Simulation summary

Formula & Space group & Case & lab value & Theory & Remark & Result \\
\hline
cerussite (PbCO$_3$) & - & point defect S$_{\mathrm{O}}$, Wyckoff 4c, x = 0.1, y = 0.25, z = 0.59 & - & HSE06 hybrid DFT & - & (0/+1) defect level above the top of the valence band 0.91 eV; donor ionization energy (0/+1) 3.72 eV \\
CuAu-I ordered InGaAs$_2$ & - & point defect V$_{\mathrm{As}}$ & - & r2SCAN+rVV10 with HSE06 band edges & - & (0/+1) defect level above the top of the valence band 0.70 eV; donor ionization energy (0/+1) 0.00 eV \\
(Fe$_x$Ga$_{1-x}$)$_2$O$_3$ (x = 0.25) & R$\bar{3}$c & statistically disordered mixed crystal & Fe0.5Ga1.5O3 (alloy, C2/m): band gap 2.78 eV (film, doped, optical transmission) & HSE06 hybrid DFT & - & theoretical band gap 3.68 eV \\
polar orthorhombic HfO$_2$ & - & migration of the Ti interstitial, q = +4 & - & HSE06 hybrid DFT & - & E$_{mig}$ along [0 0 1] 2.73 eV \\
6H-Ba$_4$Ta$_2$O$_9$ & P6$_3$/m & (0001) slab, terminated by half a layer of Ba, with 3 O beneath, from the bulk band edges & - & HSE06 hybrid DFT & - & electron affinity -1.33 eV \\
gamma-TeO$_2$ & - & point defect Cl$_{\mathrm{O}}$, position 4a, x/a = 0.17, y/b = 0.25, z/c = 0.22 & - & HSE06 hybrid DFT & - & (0/+1) defect level above the top of the valence band 2.98 eV; donor ionization energy (0/+1) 1.27 eV; acceptor ionization energy (−1/0) 3.11 eV; (−1/0) defect level below the bottom of the conduction band 1.14 eV \\
monoclinic Ca$_2$O(SO$_4$) & C2/m & (001) slab, O-terminated, with OS beneath & - & r2SCAN meta-GGA & - & surface energy per unit area 0.24 J/m² \\
rutile SnO$_2$ & - & migration of the N interstitial, q = +1, unpaired electrons: 2 & - & r2SCAN meta-GGA & If the spin changes on the way, to 0 unpaired electrons, the barrier in r2SCAN could be as low as 1.06 eV; If the spin changes on the way, to 0 unpaired electrons, the barrier in HSE06 could be as low as 1.03 eV & E$_{mig}$ along [1 $\bar{1}$ 0] 1.34 eV; E$_m$ (3D, upper bound) 1.86 eV \\
cubic K$_2$NaTlF$_6$ & Fm$\bar{3}$m & (100) slab, terminated by half a layer of K$_2$F$_2$, with NaTlF$_4$ beneath & - & r2SCAN meta-GGA & - & perpendicular relaxation of the outermost fluorine atoms away from the slab's central plane 0.06 Å; perpendicular relaxation of the outermost potassium atoms away from the slab's central plane -0.47 Å \\
B20 FeGe & P213 & (110) surface, ending in Ge over Ge and Fe & - & r2SCAN meta-GGA & - & surface energy per unit area 1.12 J/m² \\
Sr4Pd5P5 & Cmcm & (001) surface, ending in Sr (out of Sr4Pd) over Pd4P5, Sr4Pd and Pd4P5 & - & r2SCAN meta-GGA & - & work function Φ 2.89 eV \\
Zr3PbO & Cmcm & (130) surface, ending in Pb over 3 Zr & - & r2SCAN meta-GGA & - & work function Φ 3.73 eV \\
orthorhombic Ga$_2$AlN$_3$ & Imm2 & point defect Ga$_{\mathrm{i}}$ & - & r2SCAN with HSE06 band edges & - & E$_{ZPL}$ (hole capture, initial charge +1) 2.60 eV; Franck–Condon relaxation energy on hole trapping by the +1 charge state 0.97 eV; average phonon energy for hole capture in charge state +1 55 meV; HR factor S, lower limit (h⁺ capture, charge state +1) 17.7; classical hole capture barrier from the configuration coordinate diagram (initial charge +1) 0.68 eV; emission maximum assuming radiative hole capture by a center of charge +1 1.63 eV \\
chalcopyrite ZnGeP2 & I-42d & P on Zn's site, in the growth that favours it most & - & r2SCAN with HSE06 band edges & - & formation energy E$_f$ of the defect with charge +3 for a Fermi level at the top of the valence band 0.62 eV; formation energy E$_f$ of the defect with charge +2 for a Fermi level at the top of the valence band 0.74 eV; formation energy E$_f$ of the defect with charge +1 for a Fermi level at the top of the valence band 1.22 eV; formation energy E$_f$ of the defect with charge 0 for a Fermi level at the top of the valence band 2.33 eV; formation energy E$_f$ of the defect with charge -1 for a Fermi level at the top of the valence band 3.65 eV; formation energy E$_f$ of the defect with charge -2 for a Fermi level at the top of the valence band 5.68 eV \\
bixbyite La$_2$O$_3$ & - & point defect N$_{\mathrm{O}}$, at the defect's most favorable μ limit & - & r2SCAN with HSE06 band edges & - & formation energy (E$_F$ = E$_g$/2) 1.38 eV \\
chalcocyanite (CuSO$_4$) & - & (010) slab, terminated by half a layer of O, with half a layer of SO$_2$, half a layer of O and Cu beneath & - & r2SCAN meta-GGA & - & perpendicular relaxation of the outermost oxygen atoms away from the slab's central plane 0.05 Å \\
hexagonal Zr$_5$AgSb$_3$ & P6$_3$/mcm & (0001) slab, terminated by half a layer of Zr$_2$Ag, with Zr$_3$Sb$_3$ beneath & - & r2SCAN meta-GGA & - & direction-averaged surface stress (tensile positive) 1.7 N/m \\
Sr-hardystonite (Sr$_2$ZnSi$_2$O$_7$) & - & point defect H$_{\mathrm{i}}$ & - & HSE06 hybrid DFT & - & (−1/+1) defect level above the top of the valence band 3.93 eV; (−1/+1) defect level below the bottom of the conduction band 1.88 eV \\
TlHgAsS3 & Cmce & (110) surface, ending in Tl over S and 2 S, from the bulk band edges & - & HSE06 hybrid DFT & - & electron affinity 3.73 eV \\
La4Pd3Si & Pmm2 & (001) surface, ending in La over Si & - & r2SCAN meta-GGA & - & work function Φ 2.37 eV \\
Sc2O2S & P63/mmc & neutral O vacancy, O-rich & - & r2SCAN meta-GGA & - & E$_{form}$ 6.24 eV \\
C9H8MnO6 & P21 & - & - & HSE06 hybrid DFT & - & theoretical E$_g$ (1L) 3.88 eV \\
(Ta$_x$Ru$_{1-x}$)$_2$O$_5$ (x = 0.9375) & C2/c & statistically disordered mixed crystal & - & r2SCAN meta-GGA & - & mixing energy per atom (ΔE$_{mix}$) 9.8 meV/atom; interaction parameter of mixing Ω$_{mix}$ 0.585 eV per shared site; spin magnetisation per atom 0.05 μ_B/atom; theoretical density 8.60 g/cm^3; departure of the cell volume from Vegard's law (positive if larger) 0.2 % \\
trigonal BaBi$_2$O$_6$ & P$\bar{3}$1m & point defect V$_{\mathrm{O}}$ & - & r2SCAN with HSE06 band edges & - & PL band width W(300 K) for hole capture by the +1 state 0.54 eV \\